Simulation summary

[r2SCAN] monoclinic Li₃CuP₃ (lithium copper phosphide) [C2/m]: avg. Bader vol. (Li) = 3.6 Å^3, avg. Bader vol. (Cu) = 14.4 Å^3, avg. Bader vol. (P) = 26.4 Å^3
[HSE06] Ga2Te5 [Cmc21]: calculated E_g = 1.24 eV [experimental value: Ga2Te5 (I4/m): smallest direct gap = 1.36 eV (film, optical absorption corrected for scattering)]
[r2SCAN] Sc3RhGa2AlGe2 [Amm2]: C11 = 209 GPa, C12 = 73.9 GPa, C13 = 72.7 GPa, C22 = 194 GPa, C23 = 61.2 GPa, C33 = 193 GPa
[r2SCAN] monoclinic barium orthotellurate [P2₁/c]: electron effective mass for density of states calculations = 0.66 m0, N_C (300 K) = 1.3e+19 per cm³, spacing of the two lowest CBs = 0.10 eV, effective hole mass = 7.3 m0, DOS effective mass m*_DOS (holes) = 9.2 m0, effective density of states at the valence band edge at 300 K = 7e+20 per cm³
[r2SCAN] HfCoCuAl [F-43m]: shortest Co–Al bond length = 2.65 Å, shortest Hf–Co bond length = 2.65 Å, shortest Hf–Cu bond length = 2.65 Å
[r2SCAN] tetragonal HoCu₄Al₈ intermetallic [I4/mmm]: product of resistivity and electron mean free path along the least favourable axis = 18.2 ×10⁻¹⁶ Ω m²
[r2SCAN] orthorhombic CsAgAlF₆ (cesium silver aluminum fluoride) [Pnma]: F 2p orbital occupancy per atom = 5.7, fluorine 2p band centre (filled states only, valence band top at zero) = -2.99 eV
[r2SCAN] rhombohedral Sc₈P₃Se₄S [R3̄m]: Sc 3d orbital occupancy per atom = 1.9, occupied Sc 3d band centre relative to E_F = -3.34 eV, P 3p orbital occupancy per atom = 4.1, occupied P 3p band centre relative to E_F = -3.69 eV, Se 4p orbital occupancy per atom = 4.8, occupied Se 4p band centre relative to E_F = -4.70 eV
[r2SCAN] hexagonal ErHg₃ intermetallic [P6₃/mmc]: Er 5d orbital occupancy per atom = 2.7, occupied Er 5d band centre relative to E_F = -2.56 eV, Hg 5d orbital occupancy per atom = 9.9, occupied Hg 5d band centre relative to E_F = -7.78 eV
[r2SCAN] orthorhombic La₂AgAu intermetallic [Pmn2₁]: shortest Ag–Au bond length = 3.03 Å, shortest La–Ag bond length = 3.17 Å, shortest La–Au bond length = 3.18 Å
[r2SCAN+U+rVV10] monoclinic InVBr₄ (indium vanadium bromide) [C2/m]: formation energy = -0.97 eV per atom
[r2SCAN+U+rVV10] tetragonal VCs₂Cl₅F [I4mm]: mean Bader charge on cesium atoms = 0.88 e, mean Bader charge on vanadium atoms = 2.05 e, mean Bader charge on chlorine atoms = -0.64 e, mean Bader charge on fluorine atoms = -0.63 e
[r2SCAN+rVV10] wurtzite ZnTe [P63mc]: pressure coefficient of the band gap dE_g/dP = 97.6 meV/GPa, calculated volume deformation potential of the band gap a_V = -5.07 eV, calculated slope of the minimum direct gap vs. ln(V/V_0) = -5.07 eV, B = 51.9 GPa [experimental value: ZnTe (F-43m): pressure slope of the gap = 83 meV/GPa (direct), bulk modulus = 51 GPa]
[r2SCAN+rVV10 shifted to the HSE06 gap] tetragonal Ga₄GeSb₂Se [I4̄2m]: static index of refraction (electronic only) = 3.62, high-frequency dielectric constant = 13.1, real refractive index (589 nm) = 4.43, birefringence Δn at long wavelengths = 0.055, birefringence Δn at 589 nm = 0.354, photon energy at which the direct absorption coefficient reaches 1 μm⁻¹ = 0.80 eV
[r2SCAN] CeHf7O16 [P-1]: hole effective mass at 45° from the normal to the bc plane = 1.9 m0, effective mass of holes at 41° to the ab-plane normal = 2.5 m0, m_h* (45° from b*) = 31 m0
[r2SCAN] rhombohedral Ti₃Fe₈Ge (titanium iron germanide) [R3m]: V_zz(Ge) = -0.66 ×10²¹ V/m², Ge-site field-gradient asymmetry parameter = 0.00, unsigned quadrupole coupling constant (QCC) of Ge = 3.11 MHz, highest zero-field quadrupole resonance frequency of the Ge nuclei = 0.518 MHz
[r2SCAN+rVV10] orthorhombic BaGd₂Te₄ (barium gadolinium telluride) [Pnma]: pressure coefficient of the band gap dE_g/dP = -71.2 meV/GPa, calculated volume deformation potential of the band gap a_V = 3.02 eV, calculated slope of the minimum direct gap vs. ln(V/V_0) = 3.02 eV, logarithmic derivative of the magnetic moment with respect to volume = 0.01, B = 42.4 GPa
[r2SCAN] rhombohedral Cu₃Al intermetallic [R3̄m]: mean Bader charge on copper atoms = -0.40 e, mean Bader charge on aluminum atoms = 1.21 e
[r2SCAN+rVV10] Rb5CeO4 [Cmmm]: formation energy = -1.87 eV per atom
[r2SCAN] tetragonal tantalum arsenide [I4₁md]: volume-normalised absorption cross-section of a small spherical particle in water over 400–700 nm = 10 μm²/μm³, volume-normalised absorption cross-section of a small spherical particle in water over 700–1350 nm = 4.1 μm²/μm³
[r2SCAN] CsGaHP3O10 [P2/c]: pressure coefficient of the band gap dE_g/dP = 88.7 meV/GPa, calculated volume deformation potential of the band gap a_V = -4.15 eV, calculated slope of the minimum direct gap vs. ln(V/V_0) = -4.15 eV, B = 46.8 GPa
[r2SCAN] monoclinic K₃PO₄·7H₂O [P2₁]: energy above hull (E_hull) = 0.0 meV atom⁻¹, E_coh = 3.85 eV per atom, D_calc = 1.93 g/cm^3
[r2SCAN+U] orthorhombic Mn₂OF₃ [Imma]: Pugh's ratio B/G = 3.03, longitudinal elastic wave velocity (v_l) = 6.57 km/s, transverse wave speed c_T = 3.14 km/s, mean acoustic wave velocity = 3.53 km/s, Debye temperature T_D = 460 K, minimal lattice thermal conductivity (k_min) = 1.4 W/(m·K)
[r2SCAN] monoclinic In₈Ga₂Sn intermetallic [C2/m]: Ga 4p orbital occupancy per atom = 1.9, occupied Ga 4p band centre relative to E_F = -3.60 eV, Sn 5s orbital occupancy per atom = 1.6, occupied Sn 5s band centre relative to E_F = -6.43 eV, Sn 5p orbital occupancy per atom = 2.2, occupied Sn 5p band centre relative to E_F = -2.80 eV